The (111) surface of KNa2As (Fm-3m) was studied in r2SCAN+rVV10, where its specific surface energy equals 0.41 J m-2. Zn3GaO3N (#156) (temperature: 300) was studied in r2SCAN, where its c-axis phonon thermal conductivity κ_ph at T = 300 K (Boltzmann transport equation, r²SCAN meta-GGA) equals 33.75 W m-1 K-1. Within r2SCAN, the Cs8AlO4 (011) surface (#72) is found to have a specific surface energy of 0.07 J m-2. Within r2SCAN+rVV10, K2NaGaSb2 (#72) is found to have an elastic shear modulus of 12 GPa and a Young modulus of 31 GPa. SrRh2B2 (Fddd) was studied in r2SCAN, where its calculated band gap equals 0.00 eV. Within r2SCAN, LuB3C (#127) is found to have a bulk modulus K of 211 GPa. Within r2SCAN+rVV10, CsGaTe2 (#15) is found to have a volumetric mass density of 4.79 g cm⁻³, an energy relative to the most stable decomposition products of 30 meV per atom and an E_coh per atom of 3.07 eV/atom. Within r2SCAN, Ba4Bi2Cd2O10(O2) (#1) is found to have a ΔE_f of -1.83 eV/atom. Within r2SCAN, C49 zirconium disilicide is found to have a bulk modulus K of 131 GPa. In8As7P (F-43m) was studied in G0W0 with spin-orbit coupling, where its calculated band gap equals 0.40 eV. Cs2MnO3 (#63) was studied in r2SCAN+U (remark: the magnetic order is undecided), where its highest magnetic moment on any atom equals 2.50 Bohr magnetons, its spontaneous magnetization equals 0.26 T and its energy change from FM to the most stable non-FM ordering equals 0.1 meV per magnetic atom. Al4Rh2O9 (#182) was studied in HSE06, where its ΔE_f equals -2.38 eV/atom. RbBiO2 (Pbcn) was studied in r2SCAN+rVV10, where its volumetric mass density equals 6.67 g cm⁻³, its energy relative to the most stable decomposition products equals 59 meV per atom and its E_coh per atom equals 3.72 eV/atom. Within r2SCAN+rVV10, BaPr4Cu4 (Immm) is found to have a ΔE_f of -0.07 eV/atom. NaCaLa6Al12Th8Si12O20 (#166) was studied in r2SCAN, where its mean atomic volume equals 18.1 Å3/atom. Within r2SCAN+U, CsTaW6SbO24(NO2) (#1) is found to have a Young modulus of 165 GPa. SrAgHfTaO6 (#4) was studied in r2SCAN, where its net spin moment equals 0.00 μB per atom. Within r2SCAN+rVV10, NaIn2N2 (#166) is found to have a volumetric mass density of 5.64 g cm⁻³, an energy relative to the most stable decomposition products of 169 meV per atom and an E_coh per atom of 3.22 eV/atom. Within r2SCAN with the coupling to phonons, ZrNb2C3 (#164) is found to have a linear specific heat coefficient γ_el (r2SCAN, incl. any SOC correction) of 6.63 mJ/(mol K²). Within r2SCAN+rVV10, the Na4InGa3Bi2Sb14 (101) surface (#6) (remark: may be polar) is found to have a specific surface energy of 0.54 J m-2. Cu3TaO4 (#197) was studied in r2SCAN+U, where its elastic shear modulus equals 19 GPa and its Young modulus equals 52 GPa. SrCrF5 (C2/c) (temperature: 300) was studied in HSE06, where its fraction of the scattering of heat-carrying phonons arising from four-phonon (4ph) processes in an HSE06 Boltzmann transport calculation at 300 K equals 28.1 % and its HSE06 BTE mean free path Λ_50 at 50% thermal conductivity accumulation at 300 K equals 6.1 nm. Within r2SCAN+rVV10, ZnSe2O5 (Pbcn) is found to have a bulk modulus K of 74 GPa. PdBi2 (#140) was studied in r2SCAN+rVV10, where its mean atomic volume equals 24.1 Å3/atom. In the lab, PdBi2 (I4/mmm) shows a volume of 24.46 Å³/atom (diffraction). wolframite-type MnMoO4 (P2/c) was studied in r2SCAN+U, where its mean atomic volume equals 11.4 Å3/atom. As measured, MnMoO4 (C2/m) has a volume of 14.23 Å³/atom (diffraction). Within r2SCAN, the rutile-type chromium dioxide (301) surface is found to have a specific surface energy of 1.09 J m-2. Within r2SCAN, Li14Mg4Cd2ZnSi7Te28 (#82) is found to have a bulk modulus K of 28 GPa. Within r2SCAN, the (121) surface of SrNbO3 (Imma) is found to have a specific surface energy of 1.46 J m-2. Bi2Te (#164) was studied in r2SCAN+D4, where its ΔE_f equals -0.08 eV/atom. Pt2TiO6 (C2/m) was studied in r2SCAN+U, where its BTE-calculated LTC along the a axis at 300 K using r2SCAN+U equals 22.04 W m-1 K-1, its b-axis κ_L at 300 K from the phonon BTE with r2SCAN+U equals 58.45 W m-1 K-1, its c-axis lattice thermal conductivity at 300 K from the Boltzmann transport equation with r2SCAN+U equals 13.60 W m-1 K-1, its r2SCAN+U Boltzmann-transport lattice thermal conductivity κ_l along the highest-κ direction at 300 K equals 58.45 W m-1 K-1, its mean free path at which the normalized cumulative κ_ph reaches 0.5 at 300 K in r²SCAN+U BTE calculations equals 102.0 nm and its average lattice thermal conductivity of the isotopically pure crystal at 300 K (BTE, r2SCAN+U) equals 31.45 W m-1 K-1. Li4FeH6 (#167) was studied in r2SCAN+rVV10, where its bulk modulus K equals 38 GPa. Within r2SCAN+U, CaNi3O7 (#148) (temperature: 300) is found to have a c-axis lattice thermal conductivity at 300 K from the Boltzmann transport equation with r2SCAN+U of 6.01 W m-1 K-1 and a gain in phonon thermal conductivity at 300 K with a single isotope per element (r2SCAN with a Hubbard U) of 2.9 %.